Computed values

ZrTiCo₂As₂ (P4̄m2, No. 115) by WC → computed direct band gap 1.351 eV
ScInO3 (R-3), +1% biaxial strain in the (0001) plane by r2SCAN meta-GGA → computed direct band gap 3.620 eV
wurtzite InAs by r2SCAN+D3(BJ) → computed direct band gap 0.222 eV [observed: InAs (wurtzite, P63mc): band gap 0.44 eV (nanostructure, 300 K, polarized photocurrent spectroscopy)]
GeSi₃O₈ (C2/m, No. 12), +2.25% biaxial strain in the (010) plane, other dimensions held by r2SCAN+D3(BJ) → computed direct band gap 3.914 eV